How well do first-principles methods describe Cs2NaPuCl6 (Fm-3m)?

Formation energy: calculated: r2SCAN+U -2.367 eV/atom | measured: -548 kcal/mol, or -2.38 eV/atom (formation enthalpy, 298 K); -2292 kJ/mol, or -2.376 eV/atom (formation enthalpy, ideal cryolite (elpasolite), cubic, single crystal, 298 K, solution calorimetry with thermochemical cycle)